First-principles data

We ran PBE0 on O5 Ta1 V1 [Cmcm, no. 63] (at 6 GPa) and found that its calculated bandgap energy is 3.26 eV.

We ran GW (G0W0@PBE) on wurtzite beryllium telluride [P6_3mc, no. 186] (+1.5% strain applied along the [11-20] axis) and found that its calculated E_g^dir is 3.675 eV. In the lab, unstrained BeTe (zinc blende, F-43m) shows a smallest direct gap of 4.1 eV (300 K, optical reflection).

We ran HSE03 on a free-standing 2D crystal of PbO (lead(II) oxide) (in-plane uniaxial ε = +2.4%, ⊥ shortest lattice translation) and found that its calculated E_g^dir is 3.502 eV.

We ran PBE+D3(BJ) on wurtzite InP [P63mc] (-2% biaxial strain in the (0001) plane) (remark: without LO-TO splitting) and found that its highest Γ-point phonon frequency is 336 cm-1. As measured, unstrained InP (zinc blende, F-43m) has a highest zone-centre phonon of 305 cm⁻¹ (single crystal, 300 K, Raman scattering).